ScInAl2O6 (space group R3) (+2% (11-20) biaxial strain) was studied in MACE-MPA-0 (machine-learned potential) (remark: without LO-TO splitting), where its maximum zone-center phonon frequency (no LO-TO splitting) equals 646 cm-1.
Within PET-OMat-S (machine-learned potential), PdNiTe2Se2 (space group P2/m) (remark: without LO-TO splitting) is found to have a maximum zone-center phonon frequency (no LO-TO splitting) of 226 cm-1.
Within EDIP (force field), 4H-SiC (space group P63mc) (+2.4% biaxial strain in the (0001) plane, other dimensions held) (remark: without LO-TO splitting) is found to have a maximum zone-center phonon frequency (no LO-TO splitting) of 1083 cm-1. Measurements on unstrained SiC (3-layer polytype, F-43m) find a highest zone-centre phonon of 795 cm⁻¹ (Raman).
SrAgAs (space group P63/mmc) (uniaxially strained by -1.2% along [1-100]) was studied in MACE-MPA-0 (machine-learned potential) (remark: without LO-TO splitting), where its maximum zone-center phonon frequency (no LO-TO splitting) equals 172 cm-1.
Within revPBE, rock-salt chromium mononitride (space group Fm-3m) (remark: not the ground state; doubtful; without LO-TO splitting) is found to have a maximum zone-center phonon frequency (no LO-TO splitting) of 185 cm-1. In the lab, CrN (Fm-3m) shows a highest zone-centre phonon of 403 cm⁻¹ (film, 300 K, far-infrared ellipsometry).
Within PBEsol, In3GaPSb2As (space group Pmm2) (uniaxially strained by -1% along [001]) (remark: without LO-TO splitting) is found to have a maximum zone-center phonon frequency (no LO-TO splitting) of 299 cm-1.
Within LDA, ScInN2 (space group P4/mmm) (uniaxially strained by +2.4% along [110]) (remark: without LO-TO splitting) is found to have a maximum zone-center phonon frequency (no LO-TO splitting) of 535 cm-1.
InSi2SbO8 (space group I-4m2) was studied in PET-MAD-S 1.6 (machine-learned potential) (remark: without LO-TO splitting), where its maximum zone-center phonon frequency (no LO-TO splitting) equals 1023 cm-1.
Within PBEsol, marcasite-type iron diphosphide (+1.5% (001) biaxial strain) (remark: without LO-TO splitting) is found to have a maximum zone-center phonon frequency (no LO-TO splitting) of 472 cm-1.
Within PET-MAD-S 1.6+D3(BJ) (machine-learned potential), indium(II) telluride (space group P63/mmc) (-2.4% (0001) biaxial strain) (remark: without LO-TO splitting) is found to have a maximum zone-center phonon frequency (no LO-TO splitting) of 216 cm-1.
Within rev-vdW-DF2, lead dibromide (space group Cmce) (+3% (001) biaxial strain, out-of-plane dimension fixed) (remark: without LO-TO splitting) is found to have a maximum zone-center phonon frequency (no LO-TO splitting) of 132 cm-1.
Within PBE, CdHgS2 (space group R3m) (uniaxially strained by +1% along [11-20]) (remark: without LO-TO splitting) is found to have a maximum zone-center phonon frequency (no LO-TO splitting) of 273 cm-1.
Ni4SnSi (space group P-6m2) was studied in SevenNet-l3i5 (machine-learned potential) (remark: without LO-TO splitting), where its maximum zone-center phonon frequency (no LO-TO splitting) equals 301 cm-1.
Within MACE-MPA-0 (machine-learned potential), HfZrTaN3 (space group P-3m1) (remark: without LO-TO splitting) is found to have a maximum zone-center phonon frequency (no LO-TO splitting) of 502 cm-1.
Within rVV10, chromium trichloride (space group R-3) (lattice parameters set to CrBr3 values) (remark: without LO-TO splitting) is found to have a maximum zone-center phonon frequency (no LO-TO splitting) of 323 cm-1.
Within PET-OMat-S (machine-learned potential), TiTa3O8 (space group P2/m) (remark: without LO-TO splitting) is found to have a maximum zone-center phonon frequency (no LO-TO splitting) of 686 cm-1.